Compound; Symmetry; System; Functional; Volume [Å³ per atom]; experiment
h-MgO; -; uniaxial [0001] strain of +2.25%; MACE-MPA-0 (machine-learned potential); 11; unstrained MgO (Fm-3m): volume 9.35 Å³/atom (300 K, diffraction)
TiS2; P-3m1; -; r²SCAN+rVV10; 19; volume 18.96 Å³/atom (diffraction)